Calculations on hexagonal Ga3ScO3N2 [P6_3/mmc, hexagonal] (temperature: 300) with PET-MAD, anharmonic (SCPH), on a structure that the potential relaxed and DFT didn't yield a lowest static mode wavenumber in the superlattice at 300 K from SCPH using a machine-learned force field of 53 1/cm, a SCPH static frequency of the lowest cell-doubling phonon at 300 K with an MLIP of 121 1/cm, an anharmonicity measure σ^A at 300 K (SCPH, MLIP) of 0.21, a F_vib(300 K, SCPH, MLIP) of 49.4 meV/atom and a dynamical stabilization temperature (SCPH, machine-learned potential) of 0.0 K.

Calculations on rhombohedral AgH3F4 [R-3, rhombohedral] with HSE06 yield a theoretical band gap Eg of 4.54 eV.

Calculations on orthorhombic CoScP [Pnma, orthorhombic] with PBEsol, from the Fermi surface yield a mean plasma energy ħω_p of 2.44 eV.

With r2SCAN+rVV10, we obtain for trigonal Nb2SnO6 [P-31m, trigonal] a D_calc of 5.39 g/cc and an E_coh of 6.32 eV/atom.

Calculations on hexagonal BeLiBO3 [P6_3/m, hexagonal] with r2SCAN yield a theoretical band gap Eg of 5.71 eV.

With r2SCAN+rVV10, we obtain for orthorhombic RbBF4 [Cmcm, orthorhombic] an average volume per atom of 17.3 Å^3/atom. In experiments on RbBF4 (Pnma), the volume is 15.61 Å³/atom (diffraction).

With time-dependent LDA, we obtain for rhombohedral Zr2HfUN4 [R3m, rhombohedral] a main EELS peak energy (TDDFT) of 41.0 eV.

With PBE, we obtain for tetragonal RhRuCaP2 [P4/nmm, tetragonal] an average volume per atom of 16.1 Å^3/atom.

With HSE06, we obtain for K3PtH6 [P-3m1] an average volume per atom of 21.8 Å^3/atom.

Calculations on rhombohedral K2PdO6H6 [R-3, rhombohedral] with r2SCAN+rVV10 yield an average volume per atom of 9.7 Å^3/atom.

Calculations on Rb2Mo3O10 [Pnma] with r2SCAN yield a magnetization M of 0.00 μ_B/atom.

Calculations on tetragonal CuNi2TbSi6 [P4/nmm, tetragonal] with r2SCAN yield an average volume per atom of 14.9 Å^3/atom.